First-principles data

crystal & space group & case & theory & result & lab value \\
\hline
Cd5 S4 Te2 Zn1 & P3m1, trigonal & - & r²SCAN & VRH shear modulus G 15.66 GPa; Hill Young's modulus E$_{H}$ 42.76 GPa; elastic stiffness constant C$_{11}$ 72.67 GPa; elastic stiffness constant C$_{12}$ 42.43 GPa; elastic stiffness constant C$_{13}$ 38.79 GPa & - \\
wurtzite cadmium sulfide & - & biaxial ε$_{∥}$ = +2%, (10$\bar{1}$0) plane & MACE-MPA-0 (machine-learned potential) & total energy per atom referenced to zero strain 4.581 meV per atom; mean in-plane stress σ$_{∥}$ (positive = tensile) 1.409 GPa & - \\
Al4 Ca2 In3 Li1 & P$\bar{4}$m2, tetragonal & - & r²SCAN & volume 23.2 A^3/atom & - \\
CI5NS2 & P-1 & - & CAM-B3LYP & calculated direct band gap 5.687 eV & - \\
As1 C1 Sc3 & Cmcm, orthorhombic & - & HSE06 & electronic DOS in a window of about ±0.2 eV centered on the Fermi energy 0.466 states/eV per atom & - \\
Co2Zn2GaSn & Amm2 & - & r2SCAN-L & electronic DOS in a window of about ±0.2 eV centered on the Fermi energy 0.545 states/eV per atom & - \\
double perovskite strontium yttrium tantalate & - & under an applied pressure of 4 GPa & GGA-PBEsol & volume 13.6 A^3/atom & Sr2YTaO6 (P21/c) at ambient pressure: volume = 14.04 Å³/atom (293 K, diffraction) \\
LiSeAsTe & Cm & - & HSE06 & calculated direct band gap 0.516 eV & - \\
Li2 Na2 O2 S2 Ti1 & C2/m, monoclinic & - & SCAN & harmonic mean of the directional hole effective masses 0.569 m_e & - \\
Al2 Ir3 Ta1 & P4/mmm, tetragonal & under an applied pressure of 5 GPa & mBEEF & electronic DOS in a window of about ±0.2 eV centered on the Fermi energy 0.248 states/eV per atom & - \\
Al2 Ca1 O6 Zr1 & R3, rhombohedral & - & MACE-MPA-0+D3(BJ) (machine-learned potential) & VRH shear modulus G 95.75 GPa; Hill Young's modulus E$_{H}$ 238.2 GPa; elastic stiffness constant C$_{11}$ 361.4 GPa; elastic stiffness constant C$_{12}$ 152.5 GPa; elastic stiffness constant C$_{13}$ 67.25 GPa; elastic stiffness constant C$_{33}$ 195.7 GPa & - \\
LaFe3Sn6 & Pmmn & - & GGA-PBE & ΔE$_{f}$ -0.15 eV/atom & - \\
MgHg4S2Se3 & R3m & -1.5% biaxial strain in the (0001) plane & SevenNet-0 (machine-learned potential) & total energy per atom referenced to zero strain 2.786 meV per atom; mean in-plane stress σ$_{∥}$ (positive = tensile) -1.042 GPa & - \\
Al3 Fe2 Ni1 & P4/mmm, tetragonal & - & PBEsol+SOC & total magnetic moment per atom 0.14 μ_B/atom & - \\
Mg2GdLi & I4/mmm & on the lattice of Mg2GdAg & GGA-PBEsol & ⟨d$_{NN}$⟩ 3.027 Å; average distance from the Li site to its 8 nearest neighbors 3.027 Å & - \\
LiNbRhAl & F-43m & - & GGA-PBEsol & ΔE$_{f}$ -0.55 eV/atom & - \\